Calculated properties

## C4HfSi3 in Amm2, #38, Amm2 atomic arrangement
HSE06 results
E_onset (α = 10 μm⁻¹): 3.531 eV
reflectance at 589 nm: 24.32 %
index of refraction at 589 nm: 2.946
k at 589 nm: 0.000
index of refraction at 193 nm: 2.950
k at 193 nm: 1.695

## Ag4Co in Ibam, #72, uniaxial strain ε = +0.75% along [100]
r²SCAN results
calculated E_gap: 0.0 eV

## Nb2O5 in P-1
QSGW results
calculated smallest valence-to-conduction band gap at the same k-point: 5.635 eV
experiment: Nb2O5 (orthorhombic T-phase, Pbam): band gap 3.42 eV (powder, UV-vis spectroscopy)

## Li2GeTe3 in Cc
PBEsol results
density ρ: 4.682 g/cm^3
mean nearest-neighbour (NN) spacing: 2.640 Å
cell parameter a: 6.818 Å
b-axis lattice constant: 13.54 Å
cell length c: 7.213 Å
conventional unit-cell parameter β: 91.19 degrees

## K3MoO4 in I-43m
PBEsol+DMFT results
largest paramagnetic-state d-shell local moment at long times: 0.798 μB
largest equal-time local magnetic moment of any d shell: 1.626 μB

## SrAu4Sn in F-43m
AM05 results
volume per atom: 21 Å³/atom

## CsF3K2 in P-3m1, #164
PET-MAD-S 1.6+D3(BJ) (machine-learned potential) results
elastic stiffness constant C44: 21.46 GPa
Poisson's ratio from the Hill-averaged bulk and shear moduli: 0.304
polycrystalline longitudinal elastic wave velocity vl: 3.882 km/s
shear sound speed (polycrystalline): 2.061 km/s
Debye temperature derived from elastic moduli: 248.5 K

## AlBiS in Cmc21, -3% biaxial strain in the (001) plane, other dimensions held
HSE06 results
mean density of states in a window of roughly ±0.2 eV centred on EF: 0.126 states/eV per atom

## Cd3Be2STe4 in Cm
PET-OMAD-S (machine-learned potential) results
bulk modulus K: 49 GPa

## Ru3Ta2V in P63/mmc, #194, at the lattice parameters of Ta2VFe3
r²SCAN results
mean density of states in a window of roughly ±0.4 eV centred on EF: 0.972 states/eV per atom

## PtNi2CuAl4 in P4mm
HSE06 results
lowest optical phonon frequency at Γ (imaginary shown as negative): 74.39 cm⁻¹

## Cu5Ge in C2/m, #12
MACE-MPA-0 (machine-learned potential) results
volume per atom: 13 Å³/atom

## Br4CaK2 in I4/mmm, #139, at the lattice parameters of Rb2CaBr4
rMS-RPBEl results
hole effective mass mh* harmonically averaged over directions: 2.697 m_0

## Al3Au4Ba3Cd in Cm, #8
PBEsol results
⟨d⟩ from the Al site to its 10 NNs: 3.073 Å

## GaHf4O8 in F-43m, #216, biaxially strained by -1.5% in the (001) plane
HSE06 results
remark: doubtful: the cells may be in different spin or electronic states, so their differences needn't come from the stated change
volume per atom: 15 Å³/atom

## CaCu4In in F-43m, #216, at a pressure of 2 GPa
PET-OMAD-S (machine-learned potential) results
volume per atom: 15 Å³/atom